Computed values

MnGeAs2 in I-42d, No. 122
functional: r2SCAN+rVV10
net magnetic moment: 0.00 μB/atom

BSO4F in P3, No. 143
functional: DFT-r2SCAN
net magnetic moment: 0.00 μB/atom

Ti3Cr2Ge3 in P63/mcm
functional: DFT-r2SCAN
formation energy: -0.47 eV/atom

Rb3CuO2 in P21/c, temperature: 300
functional: Boltzmann equation in PET-MAD, on a structure that the potential relaxed and DFT didn't
mean lattice thermal conductivity at 300 K by the Boltzmann equation in a learned potential: 0.75 W/(m K)
lattice thermal conductivity in its best direction at 300 K by the Boltzmann equation in a learned potential: 0.81 W/(m K)
lattice thermal conductivity in its worst direction at 300 K by the Boltzmann equation in a learned potential: 0.70 W/(m K)
ratio of the best direction's lattice thermal conductivity to the worst's at 300 K by the Boltzmann equation in a learned potential: 1.16
mean lattice thermal conductivity with one isotope of each element at 300 K by the Boltzmann equation in a learned potential: 0.75 W/(m K)
mean width of the phonons, as a share of their frequency, at 300 K by the Boltzmann equation in a learned potential: 7.80 %

La4Ti3O12 in R32, No. 155
functional: r2SCANh
volume: 12.3 Å³/atom
experimental value: La4Ti3O12 (R-3): volume = 12.33 Å³/atom (diffraction)

Dy3NiAl3Si2 in P-62m, No. 189
functional: r2SCAN+rVV10
remark: 4f moments left out
net magnetic moment: 0.00 μB/atom

YZr3N4 in Pm-3m, No. 221
functional: DFT-r2SCAN
net magnetic moment: 0.00 μB/atom

wurtzite-kesterite Ag2ZnSnS4
functional: DFT-HSE06
theoretical band gap: 1.77 eV

BeSiN2 in Pmc21, No. 26
functional: r2SCAN+rVV10
bulk modulus: 244 GPa

Dy2CdTe4 in Fd-3m, No. 227
functional: r2SCAN+rVV10
density: 6.44 g/cm³
energy above competing phases: 22 meV/atom

W5MoTe12 in P-62m, No. 189
functional: DFT-HSE06
volume: 27.1 Å³/atom

Cs4SnBr6 in R-3c, No. 167
functional: DFT-r2SCAN
density: 3.93 g/cm³
energy above competing phases: -15 meV/atom
cohesive energy: 3.01 eV/atom